Simulation summary

CsCl-type CoSi in Pm-3m (-0.75% biaxial strain in the (001) plane) was studied in DFT-r2SCAN, where its average volume per atom equals 10.5 Å³/atom.
Within r²SCAN+D3(BJ), Hf3S4Te2 in C2/m (+2% biaxial strain in the (100) plane) is found to have an average volume per atom of 27.0 Å³/atom.
Within DFT (LDA), PbSnSTe in P21/m is found to have an average volume per atom of 27.3 Å³/atom.
Within HSE06+D3(BJ), VMoNbS6 in Cm (+1% biaxial strain in the (001) plane) is found to have an average volume per atom of 17.0 Å³/atom.
NiAu4Ag in P4/mmm was studied in DFT (LDA), where its average volume per atom equals 15.4 Å³/atom.
La3In2 in Immm (-2.4% biaxial strain in the (010) plane) was studied in DFT-PBEsol, where its average volume per atom equals 29.6 Å³/atom.
Within PET-OMat-S+D3(BJ) (machine-learned potential), Mg2PN3 in Cmc21 is found to have an average volume per atom of 10.7 Å³/atom. Experimentally, it has a volume of 10.87 Å³/atom (diffraction).
LiScPtSn in F-43m (+2% biaxial strain in the (001) plane) was studied in DFT-PBEsol, where its average volume per atom equals 17.0 Å³/atom.
Na3BaCa2P2Sb in Amm2 was studied in AM05, where its average volume per atom equals 26.1 Å³/atom.
Within AFQMC, perovskite KZnF3 in Pm-3m (at 20 GPa) is found to have an average volume per atom of 11.3 Å³/atom. Experimentally, KZnF3 (Pm-3m) at ambient pressure has a volume of 13.29 Å³/atom (diffraction).
Within DFT-r2SCAN, HfSn2GeO8 in Cmm2 is found to have an average volume per atom of 11.5 Å³/atom.
Within DFT-HSE06, Sc2C in P-3m1 (+0.5% biaxial strain in the (0001) plane) is found to have an average volume per atom of 18.1 Å³/atom.